First-principles data

* N5ScSi3 [No. 11]: r²SCAN volume 11 Å³/atom
* ordered Sc1.5In1.5NOF10 [No. 1]: r²SCAN volume 15 Å³/atom
* In2Mo3N6 [P63/mcm], no spin: r²SCAN volume 11 Å³/atom
* SrSiF6 (strontium silicofluoride) [No. 166]: r²SCAN volume 12 Å³/atom
* Ge5C2F2 [P-3m1]: r2SCAN+rVV10 volume 18 Å³/atom
* Co3Cu4Ni2Pd [No. 123]: r²SCAN volume 11 Å³/atom
* B4HoMn [No. 55]: r²SCAN volume 10 Å³/atom
* Au3LaZn5 [No. 99]: r²SCAN volume 18 Å³/atom
* AuGaMn2 [No. 139]: r²SCAN volume 16 Å³/atom
* O12SbSc6 [No. 148]: r²SCAN volume 11 Å³/atom
* LaNbS4 [No. 7]: r2SCAN+rVV10 volume 20 Å³/atom
* MgSi2B12 [Cmc21]: r²SCAN volume 9 Å³/atom; vs measured: MgSi2B12 (Pnma): volume 9.35 Å³/atom (diffraction)
* SrLuAgTe3 [P21/m]: r2SCAN+rVV10 volume 30 Å³/atom
* CoTa [No. 221]: r²SCAN volume 14 Å³/atom
* HfTa2W4 [No. 166]: r²SCAN volume 18 Å³/atom
* Mo4NaO6 [No. 127], no spin: r²SCAN volume 12 Å³/atom
* BiLiSe2 [No. 227]: r2SCAN+rVV10 volume 24 Å³/atom
* RhSSbTe2 [No. 62]: vdW-DF3-opt2 volume 24 Å³/atom
* YMnTe3 [P21/m]: r2SCAN+rVV10 volume 28 Å³/atom
* Nb2O7Ru [No. 14]: r2SCAN+rVV10 volume 11 Å³/atom
* Pt4Sb4Zr3 [No. 8]: r²SCAN volume 23 Å³/atom
* AlNi4PSe4 [No. 112]: r2SCAN+rVV10 volume 20 Å³/atom
* KCN (potassium cyanide) [No. 160]: r²SCAN volume 19 Å³/atom
* B2NTi4 [No. 31]: r²SCAN volume 11 Å³/atom
* La4Mn3NiO12 [No. 148]: r2SCAN+U volume 12 Å³/atom
* Cu3O4 [No. 141]: r2SCAN+U volume 10 Å³/atom
* Y2Sc3Ni3 [R3m]: r²SCAN volume 19 Å³/atom
* CaCoCrSe6W [No. 1]: r²SCAN volume 22 Å³/atom
* CSiTi3 [No. 62], no spin: r²SCAN volume 13 Å³/atom
* Cs4Sb2IBr2Cl9 [I-4m2]: r²SCAN volume 35 Å³/atom
* Ag2SiO3 (silver metasilicate) [No. 39]: r²SCAN volume 14 Å³/atom; vs measured: Ag2SiO3 (P212121): volume 13.35 Å³/atom (diffraction)
* ordered Sb2Se2.5S0.5 [No. 11]: r2SCAN+rVV10 volume 28 Å³/atom